DFT results

Task: estimate the DFT-r2SCAN result for Sc2IrPdGa4 [Amm2].
Answer: ε″ (interband, 0.5 eV) 59, ε″ (interband, 0.75 eV) 27, ε″ (interband, 1 eV) 23, ε″ (interband, 1.25 eV) 23, ε″ (interband, 1.5 eV) 25 and ε″ (interband, 2 eV) 16

Q: What does DFT-r2SCAN give for ScMg6Zn6 intermetallic [Immm]?
A: The orbital-resolved DOS at EF for Sc 3d (eV⁻¹ per Sc atom) is 0.92 and the orbital-resolved DOS at EF for Zn 3d (eV⁻¹ per Zn atom) is 0.005.

Task: estimate the DFT-r2SCAN result for the 119Sn Mössbauer effect in calcium tin oxide (CaSnO3) [C2/c].
Answer: mean IS (vs. CaSnO3 or SnO2) 0.04 mm/s

Task: estimate the DFT-r2SCAN result for Ba4Cu11Te8S2 [Pm].
Answer: calculated energy band gap 0.00 eV

Task: estimate the r²SCAN+rVV10 result for P2Cl13 [P-1].
Answer: heat of formation -0.62 eV per atom

Q: What does r²SCAN shifted to the HSE06 gap give for K2Na2OsO6 (potassium sodium osmium oxide) [C2/m]?
A: The refractive index (589 nm, 3° from c) is 2.29, the refractive index at 589 nm for light polarized almost perpendicular to the bc plane is 2.32 and the refractive index nb at 589 nm is 2.39.

Q: What does r²SCAN+rVV10 give for C24H38N8O8 [P-1]?
A: The electron effective mass me* at 2° from a is 5.3 m0.

Q: What does DFT-r2SCAN give for Ba2CuAu6Si (barium copper gold silicide) [R-3m]?
A: The width of the photon-energy range with hyperbolic dispersion is 0.00 eV and the average interband ε₂ between 800 and 2500 nm is 26.

Task: estimate the r²SCAN+rVV10 result for Pb3Se2I2 [C2/m].
Answer: selenium electric field gradient (Vzz) -5.52 ×10²¹ V/m², Se quadrupolar asymmetry parameter ηQ 0.42, iodine electric field gradient (Vzz) 13.4 ×10²¹ V/m², I quadrupolar asymmetry parameter ηQ 0.72, I NQCC (absolute value) 222 MHz and maximum iodine nuclear quadrupole resonance (NQR) frequency 61.5 MHz

Task: estimate the r²SCAN + spin-orbit coupling result for CsVMoO6 (cesium vanadium molybdenum oxide) [P3].
Answer: valence-band spin-splitting energy 0.00 meV and energy separation of the spin-split conduction bands 0.00 meV

Task: estimate the DFT-r2SCAN result for Na2PtH6 [Fm-3m].
Answer: energy above the convex hull 0.0 meV atom⁻¹, energy of cohesion 2.86 eV per atom, D_calc 4.28 g/cm3 and formation energy with SOC -0.439 eV per atom

Q: What does r²SCAN + spin-orbit coupling give for Na2TlCl3 [Pmc21]?
A: The valence-band spin-splitting energy is 0.00 meV, the energy separation of the spin-split conduction bands is 15 meV and the k-linear conduction-band spin-splitting coefficient is 0.38 eV Å.

Q: What does DFT-r2SCAN give for V4MnFe3 intermetallic [P4/mmm]?
A: The Js is 0.30 T and the spin polarization at the Fermi level is 45 %.

Task: estimate the r²SCAN + spin-orbit coupling result for Cs2Mg2BiP (cesium magnesium bismuth phosphide) [P4mm].
Answer: valence-band spin-splitting energy 0.00 meV and energy separation of the spin-split conduction bands 0.00 meV

Q: What does r²SCAN+rVV10 shifted to the HSE06 gap give for C5H4OS3 [P21/c]?
A: The photon energy at which the direct absorption coefficient reaches 1 μm⁻¹ is 3.64 eV, the calculated absorption threshold measured from the band-gap energy is 0.07 eV, the photon energy at which the direct absorption coefficient reaches 10 μm⁻¹ is 3.70 eV, the α_direct at λ = 589 nm is 0.00 per μm and the ideal solar conversion efficiency of a 0.5 micron thick PV cell without phonon-assisted absorption is 0.7 %.

Task: estimate the DFT-r2SCAN result for La3IrAg2 [Cmmm].
Answer: La 5d orbital occupancy per atom 2.3, occupied La 5d band center relative to the Fermi level -2.15 eV, La 4f orbital occupancy per atom 0.2, occupied La 4f band center relative to the Fermi level -1.85 eV, Ir 5d orbital occupancy per atom 8.0 and occupied Ir 5d band center relative to the Fermi level -2.46 eV

Task: estimate the DFT-HSE06 result for C6H5N2NaO6 [C2].
Answer: calculated energy band gap 2.55 eV

Q: What does DFT-r2SCAN give for HfNiAl2 intermetallic [Cmcm]?
A: The ε″ (interband, 3 eV) is 14 and the ε″ (interband, 5 eV) is 10.

Task: estimate the DFT-r2SCAN result for Sc4RuIr2 intermetallic [R-3m].
Answer: density of states at the Fermi level with spin-orbit coupling 0.51 per eV per atom and atomisation energy per atom including spin-orbit effects 5.82 eV per atom

Task: estimate the DFT-r2SCAN result for the 193Ir Mössbauer effect in La2IrAuZn4 intermetallic [Amm2].
Answer: isomeric shift of iridium referred to Ir metal 0.86 mm/s

Task: estimate the r²SCAN+U result for Sr2CoPdO6 [P-1].
Answer: heat of formation -1.81 eV per atom

Q: What does r²SCAN+rVV10 shifted to the HSE06 gap give for C5H2Cl3N [P21/c]?
A: The long-wavelength refractive index is 1.84, the optical dielectric constant is 3.39, the RI at 589 nm is 1.89, the optical birefringence (λ → ∞) is 0.514, the birefringence Δn at 589 nm is 0.575 and the Abbe number is 23.

Q: What does DFT-r2SCAN give for K3Sc(BO3)2 [P-3m1]?
A: The heat of formation is -2.67 eV per atom.

Task: estimate the DFT-r2SCAN result for MnPt5Cu4 intermetallic [Pmma].
Answer: average Bader charge of Mn 1.04 e, average Bader charge of Pt -0.52 e and average Bader charge of Cu 0.39 e

In experiments on KSbO3 (R-3), the volume is 15.11 Å³/atom (diffraction).
Q: What does DFT-r2SCAN give for KSbO3 [Fd-3m]?
A: The volume is 14.4 Å³ per atom.

Task: estimate the DFT-r2SCAN result for GaIrS (gallium iridium sulfide) [Pmn21].
Answer: average QTAIM atomic volume of Ga 13.8 Å3, average QTAIM atomic volume of Ir 18.3 Å3 and average QTAIM atomic volume of S 16.8 Å3

Task: estimate the DFT-r2SCAN result for PrNiGe3 (praseodymium nickel germanide) [Cmmm].
Answer: compression modulus 101 GPa

Task: estimate the DFT-r2SCAN result for BaAu2As2 [C2/m].
Answer: real permittivity ε′ at 633 nm 6.9 and imaginary part of the dielectric constant at a wavelength of 633 nm 9.7

Task: estimate the DFT-r2SCAN result for Y4ZnSeS2 [P2/m].
Answer: CIE L* 72, CIELAB red-green coordinate a* 0.00, CIE 1976 b* coordinate 9 and chroma (C*ab) 9

Task: estimate the DFT-r2SCAN result for Cu2AuZn intermetallic [P4/mmm].
Answer: calculated SOC-corrected band gap 0.00 eV

Q: What does DFT-r2SCAN give for CaIr2Zn3 [P6/mmm]?
A: The width of the photon-energy range with hyperbolic dispersion is 0.15 eV and the average interband ε₂ between 800 and 2500 nm is 28.

Task: estimate the r²SCAN+U+rVV10 result for K3NiCl6 (potassium nickel chloride) [P4/mnc].
Answer: K 3p orbital occupancy per atom 6.0, K 3p-band center vs. VBM (occupied states) -11.69 eV, Ni 3d orbital occupancy per atom 8.2, Ni 3d-band center vs. VBM (occupied states) -3.37 eV, Cl 3p orbital occupancy per atom 5.6 and Cl 3p-band center vs. VBM (occupied states) -1.50 eV